rock-salt NaF (Fm-3m) by PBE → volume 12.9 Å³/atom [expt.: volume 12.44 Å³/atom (303 K, diffraction)]
SnTiPb$_{2}$O$_{6}$ (Amm2) by MACE-MPA-0+D3(BJ) (machine-learned potential) → volume 13.3 Å³/atom
AuInO2 (P4mm) by rev-vdW-DF2 → density of states within about 0.2 eV of the Fermi level 0.611 states/eV per atom, mean Fermi velocity 2.207 10⁵ m/s
Ni$_{4}$GeSn (P-6m2), at a pressure of 7.5 GPa by r²SCAN → density of states within about 0.2 eV of the Fermi level 0.562 states/eV per atom
rhombohedral Sb, at a pressure of 4 GPa by PBE → volume 28.9 Å³/atom [expt.: Sb (R-3m) at ambient pressure: volume 29.99 Å³/atom (78 K, diffraction)]
InZn$_{2}$Sc$_{3}$O$_{8}$ (Cm), under biaxial strain of +1.5% in the (010) plane by MACE-MPA-0 (machine-learned potential) → energy relative to the unstrained cell 3.564 meV/atom, mean in-plane stress, positive in tension 2.969 GPa
Ni$_{3}$Pt$_{2}$RuSi$_{6}$ (P4mm) by SevenNet-l3i5 (machine-learned potential) (remark: doubtful: it relaxed to a cell whose proportions differ from the given one's by over 8%; without LO-TO splitting) → highest zone-center phonon 436 cm-1
CoRhLu (Imma), under biaxial strain of -1.5% in the (001) plane by PET-OMat-S (machine-learned potential) → volume 15.8 Å³/atom
HfBaS$_{3}$ (P4mm) by GW (G0W0 from PBE) → calculated band gap 1.33 eV
Na$_{3}$As (Fm-3m) by HSE06@PBE → calculated smallest direct gap 0.850 eV
NbMoSi$_{4}$ (Amm2) by PBEsol → volume 14.0 Å³/atom
AlGaP$_{2}$ (R3m) by PBE → volume 20.9 Å³/atom
TaBe$_{12}$ (I4/mmm) by SevenNet-0 (machine-learned potential) → volume 8.7 Å³/atom
AlGa$_{2}$ScO$_{6}$ (R3), under biaxial strain of +1.5% in the (0001) plane by PBE (remark: doubtful) → energy relative to the unstrained cell 5.598 meV/atom
NbMoCo4 (F-43m) by PBE → density of states within about 0.2 eV of the Fermi level 1.796 states/eV per atom
MgO by r²SCAN+D3(BJ)-ATM (remark: without LO-TO splitting) → highest zone-center phonon 408 cm-1 [expt.: highest zone-centre phonon 396 cm⁻¹ (rocksalt, single crystal, 300 K, infrared spectroscopic ellipsometry)]